First-principles data

HSE03 predicts that a two-dimensional (2D) nanosheet of ferric chloride has a net magnetization of 0.00 μB/atom.

LDA predicts that ordered Ge0.2Si0.8C (R3m, no. 160) (at 6 GPa) has a D(E) averaged from about 0.2 eV below to about 0.2 eV above E_F of 0.158 states/eV per atom.

PET-OMat-S (machine-learned potential) predicts that YCd4PO4 (P4/mmm) has a C44 of 24.70 GPa.

PET-MAD-S 1.6 (machine-learned potential) predicts that willemite-II silicon nitride has an energy relative to the P31c phase of 91.56 meV atom⁻¹.

GGA-PBEsol predicts that Ta3W4Ag (Pm, no. 6) (+1% uniaxial strain along [010]) has a D(E) averaged from about 0.2 eV below to about 0.2 eV above E_F of 0.706 states/eV per atom.

GGA-PBEsol gives Ta4MoC5 (R-3m, no. 166) (-1.5% biaxial strain in the (10-10) plane) a mean atomic volume of 10.6 A^3/atom.

vdW-DF2 gives FeCo2 (R3m, no. 160) (+3% biaxial strain in the (10-10) plane, other dimensions held) a net magnetization of 1.99 μB/atom.

WC predicts that K3ClI2 (P-3m1, no. 164) has an electron band mass of 0.36 m_0.

HSE predicts that a two-dimensional (2D) nanosheet of titanium tribromide (on the lattice of TiCl3) has a calculated E_g of 2.18 eV.

As measured, unstrained W0.5Mo0.5S2 (alloy, P63/mmc) has a smallest direct gap of 1.85 eV (photoluminescence). PBE+D3(BJ) predicts that ordered W0.5Mo0.5S2 (R3m, no. 160) (+1.2% biaxial strain in the (0001) plane) has a calculated lowest direct band-gap energy E_dir of 1.421 eV.

LDA gives Mg2TiGeO6 (R3) (-1% uniaxial strain along [0001]) (remark: doubtful) a directionally averaged hole effective mass (harmonic mean) of 1.549 m_0.

GLLB-SC gives Ba2TiSnO6 (P4/mmm) (-1% biaxial strain in the (110) plane) a calculated lowest direct band-gap energy E_dir of 4.080 eV.